Computed values

formula  symmetry  system  experimental value  method  remark  result
InN  -  (0001)-plane biaxial strain: +2%  unstrained InN (P63mc): volume 15.39 Å³/atom (diffraction)  PBE+D3  -  volume 16.6 Å³/atom
cubic RbF  Fm-3m, #225  uniaxial strain ∥ [110]: +2%  unstrained RbF (Fm-3m): volume 22.43 Å³/atom (diffraction)  PET-MAD-S 1.6 (machine-learned potential)  -  volume 22.4 Å³/atom
rhombohedral GaScO₃  R32, #155  -  -  PBEsol  -  conduction-band effective mass 0.44 m₀
α-Fe2O3  R-3c  -  volume 10.06 Å³/atom (diffraction)  MACE-MPA-0 (machine-learned potential)  -  volume 10.9 Å³/atom
AuBiSSe  R3m  -  -  r2SCAN+D4  -  computed band gap 0.00 eV
Mg2Pb  Fm-3m  -  -  HSE06  doubtful: the gap is so narrow that the bands may be crossed or inverted  computed minimum direct band gap 0.672 eV
WO3  Pm-3m  +0.8% uniaxial strain along [001]  unstrained WO3 (P21/c): volume 13.24 Å³/atom (diffraction)  SevenNet-l3i5 (machine-learned potential)  -  volume 14.5 Å³/atom
SrLaCuO4  Cmcm  -  -  PBEsol  -  volume 12.9 Å³/atom
α-AlNaO₂  -  uniaxial strain ∥ [1-100]: -0.5%  -  PBE+D3  -  conduction-band effective mass 0.40 m₀
triclinic RbS₂VO₇  P1, #1  -  -  r2SCAN  -  largest on-site spin moment 1.860 μB
hexagonal BiHg₂K₂Sb  P-6m2, #187  at 2 GPa  -  PBEsol  -  volume 31.5 Å³/atom
rhombohedral Cd₃BeS₃Se  R3m, #160  -  -  PBEsol  -  volume 22.9 Å³/atom